First-principles data

* HfPtSi2 (space group Pmn21), (010) surface, 11.5 Å film: DFT (PBE) electronic DOS in a window of about ±0.2 eV centered on the Fermi energy 0.573 states/eV per atom
* PbSiGe2 (space group R3m, No. 160), (11-20) surface plane, 8.5 Å film: RPBE (remark: doubtful: it includes the strain energy of another functional's geometry) γ_surf 0.45 J m⁻²
* V4SnGe3H4 (space group P-6m2, No. 187): DFT (PBEsol) electronic DOS in a window of about ±0.4 eV centered on the Fermi energy 0.488 states/eV per atom, ΔH_mix relative to VSnH (P-6m2) and VGeH (P-6m2) 25.07 meV/atom
* AlBP2 (space group R3m, No. 160), neutral vacancy on the Al sublattice, 28-atom cell, from the pure elements: MACE-MPA-0 (machine-learned potential) formation energy E_f 1.17 eV
* Rb2KAsCl3F3 (space group Fmm2, No. 42): DFT (PBEsol) (remark: doubtful: the cell and its end members may not have kept one structure) ΔH_mix relative to Rb2KAsF6 (Fm-3m) and Rb2KAsCl6 (Fm-3m) 2.064 meV/atom
* Ga2Al2SiO8 (space group Cm, No. 8): DFT (PBEsol) enthalpy of formation -2.58 eV atom⁻¹
* Co2Cu2Al (space group I4/mmm, No. 139), (001) surface plane, 14.6 Å film: DFT (PBE) magnetic moment 0.28 μ_B/atom
* GeSiO4 (space group Pmn21, No. 31), (100) surface plane, 4.2 Å film: HSE06@PBE computed bandgap 1.94 eV
* Ge3N4 (space group P31c), C substituting for N (site 3 of 4), 1 in 16: AM05 computed largest Eg near the Fermi energy 0.948 eV, computed energy of the lowest unoccupied state relative to the highest occupied state 0.000 eV
* Mg6Sb3As (space group R-3m, No. 166): PET-OMat-S (machine-learned potential) Debye temperature ΘD from the average sound velocity 271.3 K
* NiSi, (001) film, about 8 Å thick, with Al for the outermost Si: DFT (PBE) average nearest-neighbour interatomic distance 2.284 Å, thickness d from the bottommost to the topmost atom 7.151 Å, substituent–host NN distance in the slab 2.331 Å
* WSSe (space group P-3m1, No. 164): HSE06@PBE computed bandgap 0.69 eV [lab value: WSSe (P3m1): optical gap 1.89 eV (film, 1 layer, 4 K, reflectance contrast and photoluminescence)]
* GdAlO3 (space group R-3c): MACE-MPA-0 (machine-learned potential) V/N 10.5 Å^3/atom [lab value: GdAlO3 (Pnma): volume 10.38 Å³/atom (295 K, diffraction)]
* FeB-type HfSi (space group Pnma), Zr substituting for Hf, 1 in 16: r²SCAN+D3(BJ)-ATM electronic DOS in a window of about ±0.4 eV centered on the Fermi energy 0.256 states/eV per atom
* Si3Ge3N8 (space group Pm, No. 6): DFT (PBEsol) ε(0) 9.1
* TlAlPAs (space group P3m1), (11-20) surface, 10.3 Å film: hybrid DFT (HSE06) computed direct gap Eg,dir 1.262 eV
* ilmenite-type LN, neutral vacancy on the O sublattice, 40-atom cell: HSE06@PBE computed largest Eg near the Fermi energy 3.767 eV, computed energy of the lowest unoccupied state relative to the highest occupied state 1.901 eV [lab value: undoped LiNbO3 (R3c): band gap 4.0 eV (approximate value)]
* NbWS4 (space group Cm), sheet, 1 layer: DFT (PBE) work function 5.99 eV
* WCrN2 (space group I4mm), (110) surface, 3.9 Å film: DFT (PBE) (remark: doubtful) γ_surf 1.29 J m⁻²
* alpha-germanium monoselenide, ultrathin sheet, 4 layers: HSE06@PBE computed direct gap Eg,dir 1.522 eV [lab value: GeSe (Pnma): smallest direct gap 1.52 eV (nanostructure, 4 layers, diffuse reflectance)]
* Na4LiF5 (space group R-3m), neutral Li-on-Na antisite (site 2 of 2), 30-atom cell, from the pure elements: DFT (PBEsol) formation energy E_f -0.35 eV
* BiSbS3 (space group R3m): PET-OMat-S+D3(BJ) (machine-learned potential) V/N 24.7 Å^3/atom
* SrSnS3 (space group Pnma, No. 62), In-on-Sn substitution, 25% In: hybrid DFT (HSE06) (remark: doubtful) computed largest Eg near the Fermi energy 0.960 eV, M_tot per cell 1 μ_B, largest atomic spin magnetic moment 0.288 μ_B
* ZrPI (space group P3m1), sheet, 2 layers: DFT-LDA hole effective mass (harmonic mean over directions) 0.337 m0